1. LiMg3Sc4Pt4 (space group P-1): LDA density of states within about 0.4 eV of the Fermi level 0.613 states/eV per atom
2. Sc6InGaN8 (space group R3m): HSE06 theoretical band gap 1.4 eV
3. Ba2Ag3Ga (space group No. 25): r²SCAN formation energy -0.3 eV per atom
4. BeAg2TiS4 (space group No. 121), uniaxial [100] strain of -3%: HSE06 volume 20 Å³ per atom
5. coesite (SiO2) (space group No. 15), (010) plane strained biaxially by -0.5%: vdW-DF3-opt1 volume 11 Å³ per atom; vs experiment: unstrained SiO2 (C2/c): volume = 11.39 Å³/atom (diffraction)
6. Ti2PtPdCu2Al2 (space group P-4m2): r²SCAN volume 14 Å³ per atom
7. Ta2BeNb3 (space group No. 166): HSE06 lowest optical phonon at the zone centre (negative if imaginary) -83.21 cm⁻¹
8. CuZn2WAs4 (space group I-42m): PBEsol (remark: without LO-TO splitting) highest zone-center phonon 267 cm⁻¹
9. RuTi (space group No. 166): HSE06 density of states within about 0.4 eV of the Fermi level 0.153 states/eV per atom
10. Nb2IrAl3 (space group P63/mmc): PET-OMat-S (machine-learned potential) volume 16 Å³ per atom
11. CaMgAg4Se8 (space group No. 82): PET-OMAD-S (machine-learned potential) formation energy -0.4 eV per atom
12. CoZnSn2O6 (space group No. 146): SevenNet-l3i5 (machine-learned potential) shear modulus (Hill average) 37.25 GPa, Young's modulus (Hill average) 102.5 GPa, elastic constant C11 241.7 GPa, elastic constant C12 127.9 GPa, elastic constant C13 84.95 GPa, elastic constant C33 181.1 GPa